First-principles data

According to r2SCAN, Dy₂HfO₅ [Cmcm, orthorhombic] has a shear modulus of 52 GPa and a Young's modulus of 140 GPa.
At the r²SCAN+rVV10 level, C₆F₂₆IrO₆OsSb₄ [P1, triclinic] shows a shear modulus of 6 GPa and a Young's modulus of 15 GPa.
At the r2SCAN level, CaFe2O4-type CaO₄V₂ shows a shear modulus of 102 GPa and a Young's modulus of 258 GPa.
According to r2SCAN, GeLi₂MgTe₄ [I4̄2m, tetragonal] has a shear modulus of 12 GPa and a Young's modulus of 31 GPa.
According to r2SCAN, Nd₂O₇Si₂ [P2₁/c, monoclinic] has a shear modulus of 52 GPa and a Young's modulus of 134 GPa. When Nd2O7Si2 (type A, P41) is measured, the Young's modulus is 153 GPa (ceramic, 300 K, nanoindentation).
According to r2SCAN, BaNpO₄ [Pbcm, orthorhombic] has a shear modulus of 42 GPa and a Young's modulus of 112 GPa.
According to r2SCAN, MoW₇ [P4/mmm, tetragonal] has a shear modulus of 155 GPa and a Young's modulus of 400 GPa.
At the r2SCAN level, Al₂Pt₃Y [P6₃/mmc, hexagonal] shows a shear modulus of 72 GPa and a Young's modulus of 186 GPa.
According to r²SCAN+U, NiO₄V [C2/m, monoclinic] has a shear modulus of 56 GPa and a Young's modulus of 147 GPa.
According to r2SCAN, Y2ReC2 [Pnma] has a shear modulus of 77 GPa and a Young's modulus of 193 GPa.
According to r²SCAN+rVV10, CuIn5S8 [F-43m] has a shear modulus of 29 GPa and a Young's modulus of 77 GPa.
According to r2SCAN, A-site-ordered spinel Cr₄InLiS₈ has a shear modulus of 35 GPa and a Young's modulus of 92 GPa.
According to PBEsol, AlCeCu₄ [Cmmm, orthorhombic] has a shear modulus of 55 GPa and a Young's modulus of 143 GPa.
At the r2SCAN level, NiTaV [Amm2, orthorhombic] shows a shear modulus of 94 GPa and a Young's modulus of 247 GPa.
According to r2SCAN, LiNbO3-type GeO₃Zn [R3c, rhombohedral] has a shear modulus of 115 GPa and a Young's modulus of 295 GPa.
At the r2SCAN level, Ge₃Ni₄Sn [P2₁/m, monoclinic] shows a shear modulus of 59 GPa and a Young's modulus of 156 GPa.
At the r2SCAN level, TlMo3Se3 [P63/m] shows a shear modulus of 21 GPa and a Young's modulus of 53 GPa.
At the r2SCAN level, FeMn₃ [Pmmm, orthorhombic] shows a shear modulus of 55 GPa and a Young's modulus of 136 GPa.
According to r²SCAN+rVV10, BiSb₃Te₃ [R3̄m, rhombohedral] has a shear modulus of 22 GPa and a Young's modulus of 53 GPa.
According to r²SCAN+U, Ni5HfO4(BO3)2 [Pnma] has a shear modulus of 81 GPa and a Young's modulus of 211 GPa.
According to PBEsol, Ti63Fe [Fmm2] has a shear modulus of 40 GPa and a Young's modulus of 107 GPa.
According to r²SCAN+rVV10, CaF₆Pt [R3̄, rhombohedral] has a shear modulus of 15 GPa and a Young's modulus of 38 GPa.
According to r2SCAN, As₂Ba₂Se₅ [P2₁, monoclinic] has a shear modulus of 14 GPa and a Young's modulus of 36 GPa.
At the r2SCAN level, La3BeInS7 [P63] shows a shear modulus of 30 GPa and a Young's modulus of 77 GPa.
At the r2SCAN level, inverse Heusler CoMn₂Si [F4̄3m, cubic] shows a shear modulus of 117 GPa and a Young's modulus of 285 GPa.
At the r2SCAN level, HfSbZr [Pnma, orthorhombic] shows a shear modulus of 53 GPa and a Young's modulus of 140 GPa.
According to r2SCAN, DyP [Fm-3m] has a shear modulus of 66 GPa and a Young's modulus of 161 GPa.
According to PBEsol, B₂CrNb₂ [P4/mbm, tetragonal] has a shear modulus of 203 GPa and a Young's modulus of 490 GPa.
According to r²SCAN+U, Mo₂O₅ [P4/n, tetragonal] has a shear modulus of 32 GPa and a Young's modulus of 72 GPa.
At the r²SCAN+U level, LiCrMo2O8 [P-1] shows a shear modulus of 32 GPa and a Young's modulus of 82 GPa.
According to r2SCAN, MgNZr₆ [P1̄, triclinic] has a shear modulus of 39 GPa and a Young's modulus of 102 GPa.
According to PBEsol, HgCd3Te4 [P-4m2] has a shear modulus of 14 GPa and a Young's modulus of 38 GPa.